Simulation summary

| compound | symmetry | system | measured | method | remark | result |
|---|---|---|---|---|---|---|
| tetragonal BeZnSnSiAs4 | I-4 | - | - | r²SCAN | - | hole mass (harmonic mean over directions) 0.172 m_e; highest zone-centre vibration of the computed cell 483.7 cm⁻¹; energy of mixing from Be2SnSiAs4 and Zn2SnSiAs4 in the I-4 structure 19.11 meV/atom |
| orthorhombic RuRh3Al4 | Pmmm | - | - | SevenNet-l3i5 (machine-learned potential) | - | energy of formation -1.04 eV/atom |
| hexagonal SrAg2Al3 | P6/mmm | on the lattice of SrPd2Al3 | - | HISS | without LO-TO splitting | top optical phonon 356 cm-1 |
| hexagonal aluminum monoselenide | P6_3/mmc | - | - | HSE06+D3(BJ) | - | energy of formation -0.32 eV/atom |
| AcSCl | F-43m | - | - | PET-OMat-S (machine-learned potential) | without LO-TO splitting | top optical phonon 210 cm-1 |
| tetragonal thallium lead iodide | I4/mcm | - | TlPbI3 (Cmcm): band gap = 2.25 eV (single crystal) | r²SCAN | - | calculated band gap 1.89 eV |
| orthorhombic Mg2LaYPd2Si4 | C222 | - | - | WC | doubtful: it includes the strain energy of another functional's geometry | energy of formation -0.78 eV/atom |
| tetragonal Mg2ZnN2 | I4/mmm | -1.2% biaxial strain in the (100) plane | - | r²SCAN | - | lattice constant c 12.01 Å; density 4.067 g/cm³; mean distance to the nearest neighbour 1.939 Å; shortest distance from N to its first shell of neighbours 1.819 Å; longest distance from N to its first shell of neighbours 1.819 Å; strain normal to the (100) plane 0.314 % |
| NaCl-type strontium oxide | - | +2.4% shear strain between [001] and [110] | unstrained SrO (Fm-3m): band gap = 5.7 eV | sX-LDA | - | calculated band gap 4.42 eV |
| orthorhombic LiNi2P2 | Fmmm | - | LiNi2P2 (I4/mmm): volume = 13.04 Å³/atom (diffraction) | PET-OMat-S (machine-learned potential) | - | volume 13.0 Å³/atom |
| trigonal Hf2TaSe4Te2 | P3m1 | -1% uniaxial strain along [1-100] | - | rVV10 | - | lowest optical phonon at the zone centre (negative if imaginary) 17.88 cm⁻¹ |
| AgAu5Cd2 | I4/mmm | - | - | SOGGA | - | energy of formation -0.13 eV/atom |